Computed values

Experimentally, YSe (Fm-3m) at ambient pressure has a volume of 23.19 Å³/atom (diffraction). We ran PBEsol on NaCl-type YSe (pressure: 1.5 GPa) and found that its V/N is 22.7 Å³ per atom. Experimentally, Cu2ZnSnSe4 (I-42m) at ambient pressure has a volume of 22.93 Å³/atom (diffraction). When kesterite Cu2ZnSnSe4 (No. 82) (pressure: 1 GPa) is calculated with PBE, the V/N is 23.6 Å³ per atom. When Sc5InN6 (C2/m) is calculated with MACE-MPA-0+D3(BJ) (machine-learned potential), the V/N is 11.4 Å³ per atom. When RuNiSi4 (No. 166) (pressure: 6 GPa) is calculated with AM05, the V/N is 13.4 Å³ per atom. We ran PBE+SOC on Ga2NP (No. 156) and found that its V/N is 16.4 Å³ per atom. Experiment gives unstrained Nb5Cu4Si4 (I4/m) a volume of 14.38 Å³/atom (diffraction). When Nb5Cu4Si4 (No. 87) (-0.5% (001) biaxial strain) is calculated with PBE, the V/N is 14.5 Å³ per atom. When Fe3SO6 (No. 146) is calculated with PBEsol, the V/N is 11.7 Å³ per atom. We ran LDA on Pb4SnS3Te2 (No. 107) (-1% strain applied along the [110] axis) and found that its V/N is 27.7 Å³ per atom. We ran MACE-MPA-0 (machine-learned potential) on HfGeSi2O8 (No. 156) and found that its V/N is 21.2 Å³ per atom. We ran PBEsol on Y3Ni13B2 (No. 191) and found that its V/N is 12.3 Å³ per atom. When SnSi6C7 (No. 160) (+3% strain applied along the [1-100] axis) is calculated with PET-OMat-S (machine-learned potential), the V/N is 11.5 Å³ per atom. Measurements on LaGaO3 (Pnma) at ambient pressure find a volume of 11.78 Å³/atom (diffraction). When LaGaO3 (No. 221) (pressure: 2 GPa) is calculated with MACE-MPA-0 (machine-learned potential), the V/N is 11.8 Å³ per atom. In experiments on Sb (R-3m) at ambient pressure, the volume is 29.99 Å³/atom (78 K, diffraction). When gray antimony (Sb) (pressure: 2 GPa) is calculated with PET-OMAD-S (machine-learned potential), the V/N is 28.4 Å³ per atom. We ran r²SCAN on Pb3ZrTi2O9 (Pmm2) and found that its V/N is 13.6 Å³ per atom. We ran PET-MAD-S 1.6 (machine-learned potential) on Co4Pt2TiNiAl8 (Imm2) (+2% biaxial strain in the (001) plane) and found that its V/N is 13.2 Å³ per atom. When GaGe (No. 216) is calculated with vdW-DF-cx, the V/N is 24.0 Å³ per atom. When MoReTe4 (No. 187) is calculated with r2SCAN+rVV10, the V/N is 26.0 Å³ per atom. We ran PBE on FeRuNi2 (No. 225) (remark: not the ground state; doubtful) and found that its V/N is 12.1 Å³ per atom. We ran PBEsol on ordered ZnSe0.5Te0.5 (No. 156) (-0.5% (11-20) biaxial strain) and found that its V/N is 24.9 Å³ per atom. When YInN2 (No. 65) is calculated with PET-OMAD-S (machine-learned potential), the V/N is 13.5 Å³ per atom. When ordered MgSi0.5Ge0.5O3 (No. 146) is calculated with AM05, the V/N is 9.4 Å³ per atom. When SnCdS2 (No. 123) (+2% strain applied along the [100] axis) is calculated with r²SCAN, the V/N is 22.4 Å³ per atom. We ran PBE+D3(BJ) on SbVAs2Cl2 (No. 156) and found that its V/N is 20.7 Å³ per atom. We ran LDA on Mg3Zn2O5 (I4/mmm) and found that its V/N is 9.4 Å³ per atom.